DFT (r2SCAN) run on Y2VReN6 (R3) finished: atomic volume = 11.7 A^3/atom
DFT (r2SCAN) run on triclinic Mg2Mn3Si5N10 (P1, No. 1) finished: heat of formation = -1.10 eV per atom
r2SCAN+rVV10 run on orthorhombic ZnGaSbTe (Pmn2_1, No. 31) finished: magnetic moment = 0.00 μB per atom
DFT (PBE) run on tetragonal LaNi2P2 (I4/mmm, No. 139) finished: atomic volume = 15.6 A^3/atom; vs lab value: volume 15.47 Å³/atom (diffraction)